DFT results

According to r²SCAN, BaSr2Ti3O9 [P-3m1, No. 164] ((0001) biaxial strain, ε = -0.5%) has a volume per atom of 12.2 Å³ per atom.

At the rev-vdW-DF2 level, a sheet of SnGeS2 shows a ⟨dNN⟩ of 2.500 angstrom, a thickness d from the bottommost to the topmost atom of 8.264 angstrom, a lattice parameter a of 3.862 angstrom, a lattice parameter b of 4.315 angstrom and an average of the 3 shortest interatomic distances from the S site of 2.573 angstrom.

According to MACE-MPA-0+D3(BJ) (machine-learned potential), AlScHf2O7 [C2] has an arithmetic mean of the Voigt and Reuss shear moduli of 72.02 GPa, a Young's modulus (Voigt–Reuss–Hill average) of 186.1 GPa, a Hill-averaged Poisson ratio of 0.292, a polycrystalline longitudinal elastic wave velocity vl of 6.117 km s⁻¹, a polycrystalline shear wave velocity of 3.315 km s⁻¹ and a θD from elastic constants of 475.1 K.

At the PW91 level, MoNbN2 [R-3m, No. 166] (fixed ZrNbN2 cell) shows an electronic DOS in a window of about ±0.2 eV centered on the Fermi energy of 0.775 states/eV per atom and an average Fermi velocity of 4.788 10⁵ m/s.

At the PBEsol level, Au3Pb [Pmmn, No. 59] shows a volume per atom of 20.5 Å³ per atom.

According to LDA, Ca3MgO4 [P4/mmm] has an arithmetic mean of the Voigt and Reuss shear moduli of 91.11 GPa, a Young's modulus (Voigt–Reuss–Hill average) of 220.9 GPa, a single-crystal elastic constant C11 of 245.8 GPa, a single-crystal elastic constant C12 of 71.34 GPa and a single-crystal elastic constant C13 of 64.71 GPa.

According to PBEsol+D3, Ca3PbF8 [Pm-3m, No. 221] has a single-crystal elastic constant C44 of 34.38 GPa, a Hill-averaged Poisson ratio of 0.314, a polycrystalline longitudinal elastic wave velocity vl of 5.540 km s⁻¹, a polycrystalline shear wave velocity of 2.883 km s⁻¹ and a θD from elastic constants of 397.9 K.

According to PBEsol+D3(BJ), MgCdHgSe3 [P3m1] (+0.8% biaxial strain in the (11-20) plane) has a calculated band gap Eg of 0.35 eV.

According to PBE+U, Li5Ni2Mn5O12 [C2, No. 5] has a calculated lowest unoccupied minus highest occupied band energy on the Brillouin-zone sampling grid (can exceed the band gap, 0 if smaller than 0.1 eV) of 0.74 eV.

According to GLLB-SC, Al4AsSb3 [Cm, No. 8] ((010) biaxial strain, ε = +0.75%) (remark: doubtful) has an effective mass of electrons of 0.30 mₑ.

According to HSE06, a sheet of In2TeSe (+2% uniaxial strain in its plane, at right angles to a shortest lattice vector) (remark: doubtful) has an E_vac − E_CBM of 3.95 eV.

At the EAM (force field) level, TiTaW2Mo4 [P4/mmm, No. 123] (remark: without LO-TO splitting) shows a highest phonon wavenumber at q = 0 (without LO–TO splitting) of 287 cm⁻¹.

According to r²SCAN, ScInO3 [R32] has a volume per atom of 12.3 Å³ per atom.

At the LDA level, 2H-tin disulfide [P-3m1, No. 164] ((0001) biaxial strain, ε = +0.8%) shows a calculated minimum direct band gap of 1.254 eV. Measurements on unstrained SnS2 (P-3m1) find a smallest direct gap of 2.88 eV (optical measurement).

At the PBEsol level, Hf2TaSiO8 [P-4m2, No. 115] (at 1.5 gigapascals) shows an electronic DOS in a window of about ±0.4 eV centered on the Fermi energy of 0.209 states/eV per atom.

According to SevenNet-0 (machine-learned potential), NdPd2Si2 [I4/mmm] (+1.6% biaxial strain in the (001) plane) has a volume per atom of 18.2 Å³ per atom.

According to vdW-DF-cx, Pb2CoSe2Te [P3m1] has a volume per atom of 24.5 Å³ per atom.

According to r²SCAN, AuSn2 [Fm-3m] (remark: doubtful) has an average Fermi velocity of 9.889 10⁵ m/s.

According to PBE+D3(BJ), Mo3WS5Se3 [P3m1, No. 156] ((0001) biaxial strain, ε = -1.6%) has a volume per atom of 17.7 Å³ per atom.

According to PBE, Sc3V3Tl2C2 [P-4m2, No. 115] ((110) biaxial strain, ε = -1%) has an electronic DOS in a window of about ±0.2 eV centered on the Fermi energy of 0.557 states/eV per atom, an electron spin polarization in an energy window around EF of -13.08 %, a maximum site-projected spin moment of 1.048 μB, a strain energy of 2.716 meV atom⁻¹ and an average in-plane normal stress (+ tensile, − compressive) of -2.567 GPa.

According to HSE06, α-PbO [P4/nmm] has a calculated band gap Eg of 1.90 eV. Measurements on it find a band gap of 1.8 eV (tetragonal alpha-PbO (litharge), single crystal, reflectivity).

According to MACE-MPA-0+D3(BJ) (machine-learned potential), Al4TeSeS2 [P3m1] (+3% uniaxial strain along [11-20]) has a volume per atom of 25.1 Å³ per atom.

At the PBE level, molybdenum iron boride (Mo2FeB2) [P4/mbm, No. 127] (+2% strain along the [100] axis, no transverse cell relaxation) shows a net magnetic moment μ of 0.38 μB per atom.

According to PBEsol, HgIn [R-3m, No. 166] (remark: without LO-TO splitting) has a highest phonon wavenumber at q = 0 (without LO–TO splitting) of 130 cm⁻¹.

At the GW (G0W0@PBE) level, rock-salt PbTe [Fm-3m] (+1% uniaxial strain along [001]) shows a calculated minimum direct band gap of 1.163 eV. When unstrained PbTe (rocksalt, Fm-3m) is measured, the smallest direct gap is 0.32 eV (300 K).

At the LDA level, manganese aluminum (MnAl) [Pm-3m, No. 221] shows a volume per atom of 12.0 Å³ per atom.

At the PBE level, Sr2RuNbO6 [P4/mmm, No. 123] ((001) biaxial strain, ε = +3%) shows a net magnetic moment μ of 0.13 μB per atom.

According to PBE+D3(BJ), Ga2AlB3N6 [P-6] (remark: doubtful) has an orientationally averaged effective hole mass (harmonic average) of 2.502 mₑ.

At the PBE level, Li2CoRhO4 [C2/m, No. 12] (remark: doubtful) shows an effective mass of electrons of 1.65 mₑ.

According to PBEsol, PdC6 [P6/mmm, No. 191] has a minimum optical phonon frequency ω_min at the Γ point (imaginary modes negative) of -103.6 cm⁻¹.

According to LDA, RuPt [P-6m2, No. 187] ((11-20) biaxial strain, ε = +1.5%) has an electronic DOS in a window of about ±0.2 eV centered on the Fermi energy of 1.448 states/eV per atom and an average Fermi velocity of 3.514 10⁵ m/s.

According to PBEsol, Ca3SnNb2O9 [P-3m1, No. 164] has a calculated band gap Eg of 1.61 eV.